Simulation summary

compound & space group & case & expt. & functional & remark & result \\
\hline
PtVGe & P2₁/m, No. 11 & - & - & PBEsol+DMFT & - & largest lasting moment of a d shell in the paramagnet 0.189 μB; largest instantaneous moment of a d shell 1.847 μB; mass enhancement of the quasiparticles 1.232 \\
Zn₃HgSSe₃ & Cm, No. 8 & - & - & GLLB-SC & - & hole mass (harmonic mean over directions) 0.253 m_e \\
BeNa₂GeS₄ & I4̄, No. 82 & - & - & PET-MAD-S 1.6 (machine-learned potential) & - & volume 20.7 Å³ per atom \\
V₂GeO & R3m, No. 160 & - & - & r2SCAN & - & lowest optical phonon at the zone centre (negative if imaginary) 79.71 cm⁻¹ \\
In₄LaCa & Imm2, No. 44 & - & - & PBEsol & without LO-TO splitting & highest zone-center phonon frequency 164 cm⁻¹ \\
delafossite LaCuO2 & R-3m & +1.2% biaxial strain in the (0001) plane & - & SCAN+rVV10 & - & energy relative to the unstrained cell 2.612 meV/atom; mean in-plane stress, positive in tension 2.029 GPa \\
Ga₂AuCu₅ & I4/mmm, No. 139 & - & - & PET-OMAD-S (machine-learned potential) & - & volume 12.9 Å³ per atom \\
AlCuMg₂Se₄ & I4̄2m, No. 121 & - & - & SOGGA & - & hole mass (harmonic mean over directions) 0.576 m_e; shear modulus (Hill average) 18.64 GPa; Young's modulus (Hill average) 50.63 GPa; elastic constant C11 73.40 GPa; elastic constant C12 52.16 GPa \\
AgTi & P-6m2 & - & AgTi (P4/mmm): volume 17.17 Å³/atom (diffraction) & MACE-MPA-0 (machine-learned potential) & - & volume 17.7 Å³ per atom \\
SOI₂ & P2₁/m, No. 11 & - & - & SevenNet-l3i5+D3(BJ) (machine-learned potential) & without LO-TO splitting & highest zone-center phonon frequency 1114 cm⁻¹ \\
Sn₂Cu₂Ag & P6̄m2, No. 187 & - & - & HSE12s & - & density of states within about 0.2 eV of the Fermi level 0.290 states/eV per atom \\
BiSnCu & F4̄3m, No. 216 & - & - & PBEsol & - & volume 23.7 Å³ per atom \\